Compound; Space group; Case; Functional; Result; experimental value
cubic BAs; F-43m; -; DSH; calculated lowest direct band-gap energy E_dir 4.176 eV; smallest direct gap 4.12 eV (zinc blende, 300 K, spectroscopic ellipsometry)
InFe; Cmmm; -; DFT (r2SCAN); mean atomic volume 19 Å³ per atom; -
ZnO; -; under +6.75% shear between [0001] and [1-100]; DFT (r2SCAN); "average nearest-neighbor distance 1.975 Å; minimum distance from Zn to its nearest neighbors 1.975 Å; d_max from Zn to its first coordination shell 1.983 Å"; -
CdZn5S2Se4; P1; -; DFT-PBEsol; lowest zone-center optical phonon frequency (negative if imaginary) 50.63 cm-1; -
CuAl2AsS2; I-4m2; on the lattice of CuGa2AsS2; DFT-PBEsol; calculated lowest direct band-gap energy E_dir 0.854 eV; -
ZnNi2V; P4/mmm; -; PET-OMat-S (machine-learned potential); formation energy from the elements -0.2 eV atom⁻¹; -
TlSbF4; C2; +2% biaxial strain parallel to (001); hybrid DFT (HSE06); calculated lowest direct band-gap energy E_dir 5.437 eV; -
BeNaAs; P-6m2; -; PBEsol+D3(BJ); incompressibility 51 GPa; -